First-principles data

Task: estimate the SevenNet-0 (machine-learned potential) result for Ta5W4Ru (P4/mmm).
Answer: single-crystal elastic constant C44 45.82 GPa, Hill-averaged Poisson ratio 0.422, aggregate compressional wave velocity V_P 4.236 km/s, transverse wave speed c_T in a polycrystalline solid 1.558 km/s and θ_D from the mean sound velocity 205.2 K

Q: What does r²SCAN give for the neutral zirconium vacancy (site 4 of 4) in ScZr4Ni5Sn5 (R3m) (calculated in a cell of 45 atoms)?
A: The avg. 1NN radial relaxation around the defect (+ outward, − inward) is -0.047 Å and the largest host-atom relaxation distance is 0.056 Å.

Task: estimate the r²SCAN result for La5Cu4Zn(110) (P4/mmm) (film thickness 5.1 Å).
Answer: WF 2.7 eV

Q: What does r²SCAN give for neutral antisite zirconium on the tin sublattice in ZrAuInSn (Pmmm) (calculated in a cell of 32 atoms)?
A: The avg. 1NN radial relaxation around the defect (+ outward, − inward) is -0.039 Å and the largest host-atom relaxation distance is 0.145 Å.

Task: estimate the PBEsol+DMFT result for IrPt4Ni5 (P4/mmm).
Answer: largest lasting magnetic moment of any d shell in the paramagnetic regime 0.301 μB and largest equal-time local magnetic moment of any d shell 1.065 μB

Q: What does SCAN give for a 2D sheet of copper monoiodide (P-3m1) (layer number N = 1)?
A: The computed VBM–CBM gap is 2.4 eV.
Experimentally, bulk CuI (F-43m) has a band gap of 2.95 eV.

Task: estimate the PBEsol result for the (100) surface of MnGaAl2 (I4/mmm) (5.6 Å film).
Answer: net spin moment 0.5 μB/atom

Q: What does HSE06 give for a thin film exposing the (111) face of Ag3ZnIn8 (thickness: approx. 11 Å)?
A: The computed VBM–CBM gap is 0.0 eV.

Q: What does HSE12s give for Ni4In3Bi3 (Pm)?
A: The near-Fermi-level density of states (DOS, window half-width ≈ 0.4 eV) is 0.396 states/eV per atom.

Task: estimate the HSE06 result for CaZr4Zn5 (P4/mmm).
Answer: near-Fermi-level density of states (DOS, window half-width ≈ 0.2 eV) 0.250 states/eV per atom

Task: estimate the PBEsol result for CoMnS3(100) (P21/m) (film thickness 11.3 Å).
Answer: net spin moment 0.5 μB/atom

Q: What does HISS give for V3SiC (Cmcm)?
A: The near-Fermi-level density of states (DOS, window half-width ≈ 0.2 eV) is 0.453 states/eV per atom.